Calculated properties

compound & space group & system & method & remark & result & experiment \\
\hline
intermetallic Mg5NiIn & P4/mmm & (001) in-plane biaxial strain of +1.5% & GGA-PBEsol & doubtful & energy relative to the unstrained cell 1.460 meV/atom & - \\
CBrN & P4/nmm & at p = 1 GPa & LDA & - & volume 18.9 Å³/atom & - \\
intermetallic Ca8Co & Fm-3m & uniaxially strained by -1.5% along [110] & HSE06 & - & computed band gap 0.00 eV & - \\
InGa2 & I4/mmm & +3% biaxial strain in the (001) plane & HSE06 & - & computed band gap 0.00 eV & - \\
HfZrGe2O8 & C2/m & - & GGA-PBEsol & - & bulk modulus 223 GPa & - \\
barium lutetium selenide (Ba3Lu2Se6) & I4/mmm & - & vdW-DF-C09 & - & computed band gap 1.22 eV & - \\
In2O2ClBr & Pmm2 & using the Tl2O2ClBr cell parameters & HSE06+D3 & - & computed smallest direct gap 3.451 eV & - \\
intermetallic PtCu3 & Pm-3m & uniaxially strained by -1.5% along [110] & r2SCAN+SOC & doubtful & mean Fermi velocity 5.153 10⁵ m/s & - \\
chromium bismuth telluride (CrBi4Te7) & C2/m & (010) in-plane biaxial strain of -1.6% & HSE06 & - & net moment 0.33 μB/atom & - \\
nickel telluride (NiTe2) & P6_3/mmc & - & RPA@r2SCAN & - & energy of formation -0.09 eV/atom & NiTe2 (P-3m1): formation enthalpy = -21 kcal/mol (298 K) \\
C8H12O4 & P-1 & at 4 GPa & r2SCAN+D3(BJ)-ATM & - & volume 6.9 Å³/atom & C8H12O4 (P-1) at ambient pressure: volume = 8.54 Å³/atom (298 K, diffraction) \\
intermetallic CdPt5Pd2 & I4/mmm & sheared by +5.4% between the [001] and [100] axes & MACE-MPA-0 (machine-learned potential) & - & shear stress 4.537 GPa & - \\
Cu2HPS4 & P1 & - & PBEsol+D3(BJ) & doubtful: it includes the strain energy of another functional's geometry & energy of formation -0.33 eV/atom & - \\
intermetallic TaNbRh6 & P4/mmm & - & AM05 & - & density of states within about 0.2 eV of the Fermi level 0.531 states/eV per atom & - \\
MgAl2O4 spinel & Fd-3m & uniaxially strained by +1.5% along [111] & MACE-MPA-0 (machine-learned potential) & - & energy relative to the unstrained cell 2.265 meV/atom; uniaxial stress, positive in tension 4.983 GPa & - \\
intermetallic Ti6CrNi5 & Cmmm & - & MACE-MPA-0 (machine-learned potential) & doubtful: the cell is unstable against strain in DFT & shear modulus (Hill average) 28.01 GPa; Young's modulus (Hill average) 78.67 GPa; Poisson's ratio (Hill average) 0.405; longitudinal speed of sound in a polycrystal 5.223 km/s; transverse speed of sound in a polycrystal 2.092 km/s; elastic Debye temperature 295.0 K & - \\
BaMgNi5P2 & P4/mmm & - & MACE-MPA-0 (machine-learned potential) & - & volume 15.7 Å³/atom & - \\
Heusler CeAu2In & - & - & AM05 & - & net moment 0.14 μB/atom & - \\
potassium cadmium chromium bromide (KCdCrBr6) & P312 & (0001) in-plane biaxial strain of -1% & GGA-PBEsol & - & largest spin moment on one atom 2.876 μB; energy relative to the unstrained cell 0.750 meV/atom; mean in-plane stress, positive in tension -0.361 GPa & - \\
TaMo3Se6Te2 & Cm & uniaxially strained by +2% along [100] & rVV10 & - & density of states within about 0.4 eV of the Fermi level 0.425 states/eV per atom; energy relative to the unstrained cell 1.178 meV/atom; uniaxial stress, positive in tension 0.754 GPa & - \\
Mg2AgGaTe3Se & Cm & Cm order with 67% unlike pairs & r²SCAN & - & volume 30.4 Å³/atom & - \\
Hf2FeCo3 & P63/mmc & - & HSE06 & - & net moment 1.10 μB/atom & - \\
scandium niobium oxide (ScNbO4) & Cmmm & uniaxially strained by +0.8% along [100] & GGA-PBEsol & - & volume 11.8 Å³/atom & - \\
PbGe3Te4 & Pm-3m & - & TM & - & computed band gap 0.00 eV & - \\
intermetallic MgYCu4 & F-43m & - & MS-PBEl & - & density of states within about 0.2 eV of the Fermi level 0.432 states/eV per atom & - \\
Hg4ZnSeTe4 & I-4m2 & - & GGA-PBEsol & - & elastic constant C44 21.95 GPa; Poisson's ratio (Hill average) 0.347; longitudinal speed of sound in a polycrystal 2.953 km/s; transverse speed of sound in a polycrystal 1.429 km/s; elastic Debye temperature 150.5 K & - \\
intermetallic PuTl3 & Pm-3m & - & r²SCAN & doubtful & bulk modulus 47 GPa & - \\
calcium yttrium sulfide (Ca2YS3) & P-3m1 & - & r²SCAN & - & density of states within about 0.2 eV of the Fermi level 0.220 states/eV per atom; shear modulus (Hill average) 49.69 GPa; Young's modulus (Hill average) 121.4 GPa; elastic constant C11 135.9 GPa; elastic constant C12 35.45 GPa; elastic constant C13 46.39 GPa & - \\
GeSi12C & R3m & - & MACE-MPA-0 (machine-learned potential) & - & shear modulus (Hill average) 45.49 GPa; Young's modulus (Hill average) 116.3 GPa; elastic constant C11 154.9 GPa; elastic constant C12 57.22 GPa; elastic constant C13 47.41 GPa; elastic constant C33 175.6 GPa & - \\
WSTe & P6_3mc & - & r2SCAN+D3(BJ) & - & energy of formation -0.47 eV/atom & - \\
ZnInGaSe3Te & P1 & - & HSE06 & - & volume 27.9 Å³/atom & - \\
manganese phosphide (Mn2P) & P6_3/mmc & - & HSE06 & - & bulk modulus 248 GPa & - \\